Experiment gives unstrained NbSn2 (Fddd) a volume of 22.19 Å³/atom (diffraction).
Q: What does PET-MAD-S 1.6 (machine-learned potential) give for intermetallic NbSn2 (Fddd) (under uniaxial strain of -1.2% in the [001] direction)?
A: The average volume per atom is 22.3 A^3/atom.

As measured, K3NaCr2O8 (P-3m1) has a volume of 15.97 Å³/atom (diffraction).
Task: estimate the r2SCAN result for potassium sodium chromium oxide (K3NaCr2O8) (P-3m1).
Answer: average volume per atom 15.7 A^3/atom

Task: estimate the PBEsol result for calcium tin molybdenum oxide (CaSnMoO6) (P312) (remark: doubtful).
Answer: harmonic mean of the directional hole effective masses 4.048 m0

Q: What does PBE+D3(BJ) give for VSnS3Se (P3m1)?
A: The a-axis lattice constant is 3.518 Å, the unit-cell parameter c is 11.36 Å, the density is 4.704 g/cm³ and the mean nearest-neighbor separation is 2.500 Å.

Task: estimate the LDA result for a sheet of GaSbSe2Te (+1.5% biaxial strain in its plane) (remark: without LO-TO splitting).
Answer: top zone-centre optical mode 214 cm⁻¹

Task: estimate the PBEsol result for double perovskite Sr2MgWO6 (I4/m).
Answer: average volume per atom 12.3 A^3/atom

Q: What does AM05 give for niobium selenide (Nb2Se5) (I4/mmm) (external pressure of 6 GPa)?
A: The average volume per atom is 25.1 A^3/atom.

Task: estimate the PET-OMAD-S (machine-learned potential) result for ordered AlP0.5As0.5 (P3m1) (under uniaxial strain of +1% in the [0001] direction).
Answer: energy relative to the unstrained structure 0.867 meV per atom and uniaxial tensile stress (negative in compression) 1.272 GPa

Task: estimate the r2SCAN result for AlB7N8 (P-6m2).
Answer: computed band-gap energy 2.99 eV

Task: estimate the r2SCAN+D3(BJ)-ATM result for Li5NCl2 (R-3m) (under uniaxial strain of +1.5% in the [1-100] direction).
Answer: energy relative to the unstrained structure 0.762 meV per atom and uniaxial tensile stress (negative in compression) 1.210 GPa

Q: What does PBE give for BaBPF10 (P-62m) (+0.5% biaxial strain in the (0001) plane)?
A: The energy relative to the unstrained structure is 0.361 meV per atom and the ⟨σ_∥⟩ (tension positive) is 0.195 GPa.

Q: What does PET-OMAD-S (machine-learned potential) give for molybdenum tungsten sulfide (MoW2S9) (Cmmm)?
A: The G_Hill is 35.05 GPa, the aggregate Young's modulus Y (VRH) is 90.70 GPa, the ν_VRH is 0.294, the longitudinal wave velocity of the polycrystalline aggregate is 5.580 km/s, the transverse sound velocity v_t of the polycrystalline aggregate is 3.015 km/s and the Debye temperature Θ_D from the average sound velocity is 334.0 K.